Computed values

We ran r2SCAN+rVV10 on HfBBi (P-3m1) and found that its theoretical band gap is 0.0 eV. We ran RPBE on Zr3Hf2N6 (C2/m, no. 12) (compare: mixture) and found that its V_RPBE is 13.01 Å^3/atom and its E_form (GGA-RPBE) is -1.439 eV per atom. When Ni3Y (R-3m, no. 166) is calculated with r²SCAN, the crystal density is 7.79 g/cm³, the E_hull (compound itself excluded from the hull) is -3 meV/atom, the cohesive energy of the solid is 4.87 eV per atom and the DOS at EF is 0.72 per eV per atom. When TcMn2CoO6 (P21/c, no. 14) is calculated with r2SCAN+U, the average volume per atom is 11 Å^3/atom. When CdLu3 (P63/mmc, no. 194) is calculated with r²SCAN, the maximum magnetic moment on an individual atom is 0.11 μ_B, the magnetization is 0.06 T, the abs((N_↑ − N_↓)/(N_↑ + N_↓)) at EF is 45 % and the energy advantage of parallel spin alignment over the best alternative arrangement is 1.3 meV per magnetic atom. We ran r2SCAN+rVV10 on ReAu2Cl6 (I4/m, no. 87) and found that its net spin moment is 0.0 Bohr magnetons per atom. When cobalt(II) sulfate (Pnma, no. 62) is calculated with r2SCAN+U, the net spin moment is 0.0 Bohr magnetons per atom. We ran r2SCANh on KLaAlF7 (C2/m) and found that its average volume per atom is 14 Å^3/atom. When perovskite VScO3 is calculated with PBE, the maximum magnetic moment on an individual atom is 1.44 μ_B, the magnetization is 0.45 T, the abs((N_↑ − N_↓)/(N_↑ + N_↓)) at EF is 100 % and the energy advantage of parallel spin alignment over the best alternative arrangement is 13 meV per magnetic atom. When IrTiP (F-43m, no. 216) is calculated with PBE, the average volume per atom is 16 Å^3/atom. When Be3NiMnNb (R3m, no. 160) is calculated with r²SCAN, the heat of formation is -0.3 eV per atom. When CrRbCl3 (P3121, no. 152) (transition: Curie) is calculated with r2SCAN+U fit to orders, mean field, the MFA Curie temperature from a fit to different magnetic orderings is 458 K. When barium monoferrite (Fe2BaS4) is calculated with r2SCAN+rVV10, the crystal density is 4.02 g/cm³ and the cohesive energy of the solid is 4.65 eV per atom. We ran HSE06 on lithium thioantimonate (I-42m, no. 121) and found that its theoretical band gap is 3.3 eV. When aluminium oxyhydroxide (P21, no. 4) is calculated with r2SCAN+rVV10, the exfoliation energy per unit area is 29.0 meV/Å^2. When lithium nitrate (R-3c, no. 167) is calculated with HSE06, the average volume per atom is 10 Å^3/atom. When CrErTeO6 (P-31c, no. 163) is calculated with r2SCAN+U, the crystal density is 6.78 g/cm³ and the E_hull (compound itself excluded from the hull) is -10 meV/atom. When In3AgSm2 (P3m1, no. 156) is calculated with r²SCAN, the average volume per atom is 26 Å^3/atom. We ran r2SCAN+U on ScMnCl6 (C2, no. 5) and found that its theoretical band gap is 0.8 eV. When FeMo2Si2 (P4/mbm, no. 127) is calculated with r²SCAN, the average volume per atom is 14 Å^3/atom. When Ir2YB2 (Fddd, no. 70) is calculated with PBE, the net spin moment is 0.0 Bohr magnetons per atom. We ran r²SCAN on Mo9H11 (R-3m, no. 166) and found that its crystal density is 8.84 g/cm³, its E_hull (compound itself excluded from the hull) is 19 meV/atom, its cohesive energy of the solid is 3.80 eV per atom and its DOS at EF is 0.37 per eV per atom. We ran r2SCAN with independent particles and HSE06's gap, where absorption reaches 1 per μm on sodium metaborate (R-3c, no. 167) (gap: HSE06, wavelength: 589, thickness: 500) (remark: 0.88 eV above the gap) and found that its photon energy at which the absorption coefficient reaches 1 μm⁻¹ is 6.91 eV. We ran r²SCAN on ReNiSr2O6 (I4/m, no. 87) and found that its crystal density is 7.08 g/cm³, its E_hull (compound itself excluded from the hull) is 8 meV/atom, its cohesive energy of the solid is 5.61 eV per atom and its DOS at EF is 0.22 per eV per atom. When PbKCl5 (R32, no. 155) is calculated with HSE06, the theoretical minimum direct energy gap is 2.77 eV. When Mo2TaC2 (R-3m, no. 166) is calculated with r²SCAN, the average volume per atom is 12 Å^3/atom. When CuRhNb2O8 (Imm2) is calculated with r2SCAN+rVV10, the crystal density is 6.07 g/cm³, the cohesive energy of the solid is 5.88 eV per atom and the DOS at EF is 0.225 per eV per atom. When IrOs9 (R3m, no. 160) is calculated with r²SCAN, the heat of formation is 0.0 eV per atom. We ran HSE06 on LaLiC4 (C2, no. 5) and found that its theoretical band gap is 3.2 eV. When VCrRh6 (Fm-3m) is calculated with r²SCAN, the G is 156.7 GPa and the elastic modulus is 390 GPa. We ran r²SCAN on Cu2Zr (P6/mmm, no. 191) and found that its crystal density is 7.99 g/cm³, its cohesive energy of the solid is 4.65 eV per atom and its DOS at EF is 0.43 per eV per atom. We ran r²SCAN on CdCl2-type NiBr2 (R-3m) and found that its maximum magnetic moment on an individual atom is 1.54 μ_B, its magnetization is 0.00 T and its energy advantage of parallel spin alignment over the best alternative arrangement is -2 meV per magnetic atom. As measured, it has an ordered moment of 2 μB (for Ni).